Simulation summary

[HSE06] BaPtSbGe2 [Fmm2]: average volume per atom = 23.4 Å³ per atom
[WC] Mg2Hf2Ti [I4/mmm, No. 139]: average volume per atom = 20.7 Å³ per atom
[rev-vdW-DF2] InAl3N2As2 [P3m1, No. 156], at p = 20 GPa: average volume per atom = 15.2 Å³ per atom
[PET-OMat-S (machine-learned potential)] Al2O3 [Cmc21]: average volume per atom = 13.5 Å³ per atom; vs measured: Al2O3 (R-3c): volume 8.48 Å³/atom (diffraction)
[PET-MAD-S 1.6 (machine-learned potential)] B3N2As [I-4m2, No. 119], ε_[110] = +1.5%, uniaxial: average volume per atom = 8.1 Å³ per atom
[PET-OMAD-S (machine-learned potential)] cubic titanium trialuminide: average volume per atom = 15.4 Å³ per atom
[HSE06] YWO4 [Cmmm]: average volume per atom = 12.9 Å³ per atom
[MACE-MPA-0 (machine-learned potential)] NbO-type tungsten mononitride, (001) plane strained biaxially by +2%: average volume per atom = 12.1 Å³ per atom; vs measured: unstrained WN (P-6m2): volume 10.23 Å³/atom (diffraction)
[HSE06+D3] ZnCdAt4 [P2/m]: average volume per atom = 37.6 Å³ per atom
[r2SCAN+D4] In7PSb6 [I-4m2, No. 119]: average volume per atom = 33.4 Å³ per atom
[HSE06] K3TeH [Pm-3m]: average volume per atom = 30.8 Å³ per atom
[r2SCAN] ceria (cerium dioxide), ε_[001] = -1.5%, uniaxial: average volume per atom = 13.3 Å³ per atom; vs measured: unstrained CeO2 (Fm-3m): volume 13.19 Å³/atom (295 K, diffraction)
[vdW-DF3-opt2] tin monoselenide [P63mc, No. 186]: average volume per atom = 29.0 Å³ per atom; vs measured: SnSe (Fm-3m): volume 27.27 Å³/atom (diffraction)
[PBEsol] ordered Hg0.75Zn0.25Te [Amm2, No. 38], at p = 1 GPa: average volume per atom = 32.1 Å³ per atom
[PBEsol] Y2ZrC3 [I4/mmm, No. 139]: average volume per atom = 14.7 Å³ per atom
[PBEsol] Cs2SrSnTe4 [I-42m, No. 121]: average volume per atom = 40.5 Å³ per atom
[HSE06] Ru7Al [Fm-3m, No. 225]: average volume per atom = 13.3 Å³ per atom
[r2SCAN+rVV10] ordered Sn0.75Ge0.25Se [Cm, No. 8]: average volume per atom = 31.3 Å³ per atom
[Hartree-Fock] RbPt2Se3 [R-3m] (remark: doubtful: it relaxed to a cell whose proportions differ from the given one's by over 8%): average volume per atom = 29.6 Å³ per atom
[r2SCAN] CoCd3O4 [Pmmm, No. 47]: average volume per atom = 12.2 Å³ per atom
[PBEsol] ReAlPb [I4mm, No. 107]: average volume per atom = 17.4 Å³ per atom
[PET-OMAD-S+D3(BJ) (machine-learned potential)] zinc blende indium(III) antimonide, at p = 3 GPa: average volume per atom = 31.6 Å³ per atom; vs measured: InSb (F-43m) at ambient pressure: volume 33.98 Å³/atom (diffraction)
[PET-OMat-S (machine-learned potential)] V2WB6 [R-3m, No. 166]: average volume per atom = 8.2 Å³ per atom
[LDA] Cu2InGaS4 [I-4, No. 82]: average volume per atom = 19.0 Å³ per atom